Crystal & Symmetry & Case & experiment & Theory & Remark & Result \\
\hline
Ru$_{3}$Te$_{2}$ & No. 155 & - & - & PET-OMat-S (machine-learned potential) & - & average volume per atom 19.9 A^3/atom \\
Mn$_{2}$TaP$_{2}$ & No. 139 & on the lattice of ZrMn2P2 & - & hybrid DFT (HSE06) & - & electronic density of states near the Fermi level (within about 0.2 eV) 0.505 states/eV per atom \\
YFe & P63/mmc & - & - & vdW-DF3-opt1 & - & average volume per atom 19.4 A^3/atom \\
TiAl$_{2}$MnO$_{6}$ & No. 146 & +1% biaxial strain in the (0001) plane, other dimensions held & - & DFT (PBEsol) & not the ground state & largest on-site spin moment 4.065 Bohr magnetons; strain energy per atom 3.186 meV per atom; mean biaxial stress (tension positive) 5.290 GPa \\
MgSrBaH$_{6}$ & No. 156 & - & - & DFT (PBEsol) & - & elastic modulus C$_{33}$ 87.06 GPa; elastic modulus C$_{44}$ 36.85 GPa; Poisson's ratio (Voigt–Reuss–Hill average) 0.182; longitudinal sound speed in the polycrystalline material 5.007 km s⁻¹; shear sound speed (polycrystalline) 3.120 km s⁻¹; Debye temperature Θ$_{D}$ from the average sound velocity 439.5 K \\
BaSbO$_{3}$ & No. 12 & - & BaSbO3 (breathing-distorted cubic perovskite, Fm-3m): smallest direct gap 2.54 eV (powder, 300 K, diffuse reflectance spectroscopy) & hybrid DFT (HSE06) & - & computed bandgap energy 1.57 eV \\
Bi$_{4}$Ga$_{2}$MgSrBa & No. 8 & - & - & DFT (PBEsol) & - & E$_{f}$ -0.50 eV/atom \\
In$_{3}$AgNiRh & No. 38 & - & - & DFT (r2SCAN) & - & crystallographic density D$_{x}$ 9.941 g/cc; mean nearest-neighbor separation 2.744 Å; unit cell dimension a 3.226 Å; lattice parameter b 4.589 Å; cell length c 13.85 Å; In-site bond distance averaged over the first neighbor shell 2.978 Å \\